* Ti$_3$Hf$_2$C$_2$N$_3$ (Imm2, no. 44): MACE-MPA-0 (machine-learned potential) mean atomic volume 10.7 Å³ per atom
* Y$_2$GaSn$_2$As (Amm2, no. 38), -2.4% axial strain in the [100] direction: MACE-MPA-0 (machine-learned potential) mean atomic volume 23.7 Å³ per atom
* manganese selenide (R$\bar{3}$m, no. 166): DFT-PBE mean atomic volume 19.7 Å³ per atom [experiment: MnSe (P63mc): volume 24.70 Å³/atom (diffraction)]
* Ti8Si7Ge (P2/m), -2.4% uniaxial strain along [100]: DFT-PBE mean atomic volume 14.7 Å³ per atom
* ordered Mg$_{0.5}$Zn$_{0.5}$O (R$\bar{3}$m, no. 166): DFT-PBEsol mean atomic volume 9.5 Å³ per atom
* AgPd2Sn (F-43m): DFT (LDA) mean atomic volume 15.9 Å³ per atom
* HfZrSiTa (Pm, no. 6): DFT-r2SCAN mean atomic volume 19.2 Å³ per atom
* Al$_2$InN$_3$ (Cmc2$_1$, no. 36), under biaxial strain of -1.5% in the (001) plane: DFT-PBE mean atomic volume 11.9 Å³ per atom
* NbTiO$_4$ (Pmn2$_1$, no. 31): DFT-PBEsol mean atomic volume 11.0 Å³ per atom
* AuCu$_3$Sn$_4$ (P$\bar{6}$m2, no. 187): DFT-PBEsol mean atomic volume 19.3 Å³ per atom
* ordered CdS$_{0.4}$Se$_{0.4}$Te$_{0.2}$ (I$\bar{4}$m2, no. 119): DFT (LDA) mean atomic volume 27.1 Å³ per atom
* hexagonal lanthanum chloride (P6$_3$/m, no. 176): WC mean atomic volume 26.1 Å³ per atom
* Al3NPSb (P3m1), +1.5% uniaxial strain along [11-20]: MACE-MPA-0 (machine-learned potential) mean atomic volume 19.3 Å³ per atom
* ordered Hf$_{0.75}$Zr$_{0.25}$O$_2$ (P1, no. 1), under biaxial strain of -0.75% in the (001) plane: MACE-MPA-0 (machine-learned potential) mean atomic volume 11.3 Å³ per atom
* ordered MoSSe$_{0.5}$Te$_{0.5}$ (P3m1, no. 156), under biaxial strain of -0.5% in the (0001) plane: rVV10 mean atomic volume 20.9 Å³ per atom
* Al$_2$B$_4$N$_5$As (Cm, no. 8): rVV10 mean atomic volume 12.9 Å³ per atom
* Ti$_3$Nb$_3$Al$_2$C$_4$ (P$\bar{3}$m1, no. 164): rSCAN mean atomic volume 13.1 Å³ per atom
* MnCdTe2 (R3m), spins alternating (10-11) planes: DFT-PBEsol mean atomic volume 31.7 Å³ per atom
* IrPtSi2 (P21/m), +0.75% biaxial strain in the (100) plane: DFT-PBEsol mean atomic volume 14.7 Å³ per atom
* HgTe (P3221), +0.5% biaxial strain in the (0001) plane: DFT-PBE mean atomic volume 34.1 Å³ per atom [experiment: unstrained HgTe (F-43m): volume 34.01 Å³/atom (diffraction)]
* ditantalum silicide (I4/mcm, no. 140): PET-OMAD-S (machine-learned potential) mean atomic volume 15.8 Å³ per atom
* K2SeBr6 (Fm-3m): DFT-r2SCAN mean atomic volume 32.1 Å³ per atom [experiment: volume 30.91 Å³/atom (diffraction)]
* CdHg$_5$Te$_6$ (P31m, no. 157): DFT-PBEsol mean atomic volume 34.6 Å³ per atom
* HfCo$_6$Si$_2$Ge$_4$ (P$\bar{6}$m2, no. 187): DFT (LDA) mean atomic volume 12.1 Å³ per atom
* LaMn$_2$Ge$_2$ (I4/mmm, no. 139), treated as non-magnetic: DFT-PBEsol mean atomic volume 17.1 Å³ per atom
* bcc niobium: revPBE mean atomic volume 18.3 Å³ per atom [experiment: volume 18.07 Å³/atom (diffraction)]
* ordered Ba$_{0.5}$Ca$_{0.5}$AuSi (Pmm2, no. 25): PET-OMAD-S (machine-learned potential) mean atomic volume 24.0 Å³ per atom
* LaAsP$_2$ (C2/m, no. 12), under biaxial strain of +1.5% in the (010) plane: DFT-PBEsol mean atomic volume 21.0 Å³ per atom
* ordered Ba$_{0.5}$Ca$_{0.5}$Hf$_{0.5}$Zr$_{0.5}$O$_3$ (Pmmm, no. 47), under an applied pressure of 3 GPa: PET-MAD-S 1.6 (machine-learned potential) mean atomic volume 14.0 Å³ per atom
* In6PAs5 (P3m1), -1.2% biaxial strain in the (0001) plane: PET-OMAD-S (machine-learned potential) mean atomic volume 27.3 Å³ per atom
* Ca$_6$Cr$_5$O$_{15}$ (P1, no. 1): PBE+U mean atomic volume 12.3 Å³ per atom
* ordered HgS$_{0.8}$Te$_{0.2}$ (I$\bar{4}$m2, no. 119): DFT (LDA) mean atomic volume 26.5 Å³ per atom